First-principles data

Compound; Symmetry; System; measured; Theory; Remark; Result
HoPO4; I41/amd; -; a = 6.877, c = 6.018 Å (xenotime, single crystal, single-crystal X-ray diffraction); r2SCAN+D3; -; "lattice parameter a 6.839 Å; c-axis length 5.984 Å"
C15 ZrCo2; -; -; -; revTPSS; -; "spin contribution to the Zr magnetic moment 0.03 μB; spin contribution to the Co magnetic moment 0.18 μB"
cubic rubidium borohydride; #216; -; RbBH4 (Fm-3m): bulk modulus = 14.5 GPa; DFT (LDA); -; bulk modulus B 19 GPa
lithium copper vanadate; #74; -; -; PBE0; of the electrons alone, at long wavelengths; "index of refraction (n) 2.03; birefringence Δn 0.213"
defect chalcopyrite zinc gallium selenide; -; geometry: r2SCAN; band gap = 2.2 eV (defect chalcopyrite, 298 K, approximate); DD-RSH-CAM with spin-orbit coupling; -; calculated band gap E_g 2.8 eV
epsilon-iron monosilicide; #198; -; smallest direct gap = 0.07 eV (cubic FeSi (B20), single crystal, 7 K, spectroscopic ellipsometry); B3LYP; -; calculated min. direct gap 0.69 eV
TlAgSe2; P-31m; on the r2SCAN+rVV10 structure; TlAgSe2 (phase not stated): band gap = 0.7 eV; hybrid DFT (HSE06); -; calculated band gap E_g 0.0 eV
SrIn2As2; #194; -; -; r2SCANh; -; volume per atom 28 Å^3/atom
zircon-type lutetium orthovanadate; #141; -; -; optB88-vdW; -; formation energy -3.2 eV/atom
Ni2SiO4; Fd-3m; -; -; r2SCANh; -; calculated min. direct gap 4.35 eV
C40 vanadium disilicide; -; -; -; SCAN; -; net magnetization 0.1 μ_B/atom
RbTbSe2; #166; using the r2SCAN-rVV10 relaxed structure; -; DD-r2SCANH; 4f levels left out; calculated band gap E_g 3.3 eV